- ceria (ceric oxide) [No. 225]: DFT (PBEsol) Voigt–Reuss–Hill shear modulus 80.78 GPa, Young's modulus E in the Hill approximation 212.6 GPa, elastic tensor component C$_{11}$ 357.8 GPa, elastic tensor component C$_{12}$ 110.1 GPa, elastic tensor component C$_{44}$ 60.28 GPa [experimental value: shear modulus = 82.7 GPa (cubic fluorite, ceramic, ultrasonic shear sound speed and XRD density), Young's modulus = 249 GPa (fluorite, polycrystal, 298 K), C11 = 403 GPa (fluorite, single crystal, 298 K), C12 = 105 GPa (fluorite, single crystal, 298 K), C44 = 60 GPa (Brillouin scattering)]
- Nb [Pm-3n]: SevenNet-l3i5 (machine-learned potential) Voigt–Reuss–Hill shear modulus 14.40 GPa, Young's modulus E in the Hill approximation 41.92 GPa, elastic tensor component C$_{11}$ 169.9 GPa, elastic tensor component C$_{12}$ 152.2 GPa, elastic tensor component C$_{44}$ 19.93 GPa, isotropic Poisson ratio (VRH) 0.456 [experimental value: Nb (Im-3m): Young's modulus = 103.07 GPa (298 K, quasi-isotropic); Nb (bcc, Im-3m): shear modulus = 39 GPa, Poisson's ratio = 0.39]
- Pd$_2$Pt$_2$Al [No. 139]: PET-OMat-S (machine-learned potential) Voigt–Reuss–Hill shear modulus 67.00 GPa, Young's modulus E in the Hill approximation 179.8 GPa, elastic tensor component C$_{11}$ 275.8 GPa, elastic tensor component C$_{12}$ 129.4 GPa, elastic tensor component C$_{13}$ 163.4 GPa, elastic tensor component C$_{33}$ 238.3 GPa
- Ga$_5$AlSb$_3$As$_3$ [No. 156]: PET-OMAD-S (machine-learned potential) Voigt–Reuss–Hill shear modulus 29.69 GPa, Young's modulus E in the Hill approximation 75.30 GPa, elastic tensor component C$_{11}$ 96.81 GPa, elastic tensor component C$_{12}$ 33.54 GPa, elastic tensor component C$_{13}$ 29.26 GPa, elastic tensor component C$_{33}$ 109.4 GPa
- Y$_3$Cd$_4$Al$_2$ [No. 12]: PET-OMat-S (machine-learned potential) Voigt–Reuss–Hill shear modulus 39.03 GPa, Young's modulus E in the Hill approximation 96.94 GPa, isotropic Poisson ratio (VRH) 0.242, polycrystalline P-wave velocity 4.367 km s⁻¹, transverse acoustic velocity v$_T$ in polycrystalline form 2.549 km s⁻¹, Debye temperature derived from elastic moduli 293.2 K
- ScMnSi [No. 62]: PET-OMat-S (machine-learned potential) Voigt–Reuss–Hill shear modulus 67.47 GPa, Young's modulus E in the Hill approximation 168.4 GPa, isotropic Poisson ratio (VRH) 0.248, polycrystalline P-wave velocity 6.676 km s⁻¹, transverse acoustic velocity v$_T$ in polycrystalline form 3.866 km s⁻¹, Debye temperature derived from elastic moduli 510.3 K
- Ga2Al2As3Sb [R3m], on the lattice of Ga2Al2P3Sb: DFT (PBEsol) Voigt–Reuss–Hill shear modulus 36.92 GPa, Young's modulus E in the Hill approximation 97.79 GPa, elastic tensor component C$_{11}$ 149.7 GPa, elastic tensor component C$_{12}$ 66.97 GPa, elastic tensor component C$_{13}$ 59.47 GPa
- CuRuAl$_{12}$ [No. 148]: MACE-MPA-0 (machine-learned potential) Voigt–Reuss–Hill shear modulus 29.38 GPa, Young's modulus E in the Hill approximation 80.50 GPa, elastic tensor component C$_{11}$ 143.9 GPa, elastic tensor component C$_{12}$ 86.65 GPa, elastic tensor component C$_{13}$ 85.43 GPa, elastic tensor component C$_{33}$ 127.8 GPa
- Ru$_3$Cu [No. 25]: MACE-MPA-0 (machine-learned potential) Voigt–Reuss–Hill shear modulus 113.1 GPa, Young's modulus E in the Hill approximation 297.9 GPa, isotropic Poisson ratio (VRH) 0.317, polycrystalline P-wave velocity 6.086 km s⁻¹, transverse acoustic velocity v$_T$ in polycrystalline form 3.153 km s⁻¹, Debye temperature derived from elastic moduli 442.6 K
- Pd$_3$IrGe$_4$ [No. 12]: MACE-MPA-0 (machine-learned potential) Voigt–Reuss–Hill shear modulus 30.47 GPa, Young's modulus E in the Hill approximation 85.05 GPa, isotropic Poisson ratio (VRH) 0.396, polycrystalline P-wave velocity 4.188 km s⁻¹, transverse acoustic velocity v$_T$ in polycrystalline form 1.741 km s⁻¹, Debye temperature derived from elastic moduli 230.1 K
- PtPd$_6$Cu [No. 123]: PET-OMat-S (machine-learned potential) Voigt–Reuss–Hill shear modulus 45.22 GPa, Young's modulus E in the Hill approximation 124.7 GPa, elastic tensor component C$_{11}$ 203.1 GPa, elastic tensor component C$_{12}$ 163.5 GPa, elastic tensor component C$_{13}$ 153.6 GPa, elastic tensor component C$_{33}$ 200.1 GPa
- In8N3As4Bi [P3m1]: PET-OMAD-S (machine-learned potential) Voigt–Reuss–Hill shear modulus 14.51 GPa, Young's modulus E in the Hill approximation 40.34 GPa, elastic tensor component C$_{11}$ 77.54 GPa, elastic tensor component C$_{12}$ 45.27 GPa, elastic tensor component C$_{13}$ 50.69 GPa, elastic tensor component C$_{33}$ 112.6 GPa
- La$_3$Cd$_2$Sn$_4$ [No. 12]: PET-OMAD-S (machine-learned potential) Voigt–Reuss–Hill shear modulus 22.37 GPa, Young's modulus E in the Hill approximation 58.84 GPa, isotropic Poisson ratio (VRH) 0.315, polycrystalline P-wave velocity 3.371 km s⁻¹, transverse acoustic velocity v$_T$ in polycrystalline form 1.752 km s⁻¹, Debye temperature derived from elastic moduli 191.6 K
- Mg$_2$ZnS$_2$Se [No. 36]: MACE-MPA-0 (machine-learned potential) Voigt–Reuss–Hill shear modulus 20.14 GPa, Young's modulus E in the Hill approximation 53.73 GPa, isotropic Poisson ratio (VRH) 0.334, polycrystalline P-wave velocity 5.160 km s⁻¹, transverse acoustic velocity v$_T$ in polycrystalline form 2.578 km s⁻¹, Debye temperature derived from elastic moduli 300.7 K
- Ti$_3$IrPdIn$_3$ [No. 174]: SevenNet-l3i5 (machine-learned potential) Voigt–Reuss–Hill shear modulus 23.48 GPa, Young's modulus E in the Hill approximation 65.07 GPa, elastic tensor component C$_{11}$ 136.7 GPa, elastic tensor component C$_{12}$ 91.64 GPa, elastic tensor component C$_{13}$ 75.08 GPa, elastic tensor component C$_{33}$ 109.3 GPa
- CuSnSiP$_3$ [No. 8]: PET-OMat-S (machine-learned potential) Voigt–Reuss–Hill shear modulus 36.54 GPa, Young's modulus E in the Hill approximation 94.21 GPa, isotropic Poisson ratio (VRH) 0.289, polycrystalline P-wave velocity 5.480 km s⁻¹, transverse acoustic velocity v$_T$ in polycrystalline form 2.985 km s⁻¹, Debye temperature derived from elastic moduli 362.4 K